Calculated properties

compound	space group	case	functional	remark	result	observed
hcp Ag	-	initial structure: hcp	SCC-DFTB (tight binding)	-	polycrystalline longitudinal elastic wave velocity vl 3.747 km s⁻¹; transverse elastic wave velocity in the polycrystal 1.386 km s⁻¹; Debye temperature (elastic) 174.7 K	Ag (Fm-3m): longitudinal speed of sound = 3.78 km/s, transverse speed of sound = 1.59 km/s (polycrystal, 293 K); Ag (phase not stated): Debye temperature = 216 K (from elastic constants, calculated from elastic data)
cubic HfO2	Fm-3m	-	revPBE	-	calculated minimum direct band gap 3.793 eV	HfO2 (monoclinic, P21/c): smallest direct gap = 5.61 eV (powder, 300 K, diffuse reflectance)
wurtzite Si₀.₅Ge₀.₅	P6₃mc, hexagonal	(101̄0)-plane biaxial strain: +0.8%	PET-OMat-S (machine-learned potential)	without LO-TO splitting	highest Γ-point phonon frequency 394 cm⁻¹	Si0.5Ge0.5 (diamond-type random alloy, Fd-3m): highest zone-centre phonon = 490 cm⁻¹ (film, 300 K, Raman scattering)
tetragonal Ag₂Y	I4/mmm, tetragonal	under +1.5% shear between [110] and [001]	GGA-PBE	-	lowest ω_opt(Γ) (< 0 if imaginary) 98.76 cm⁻¹	-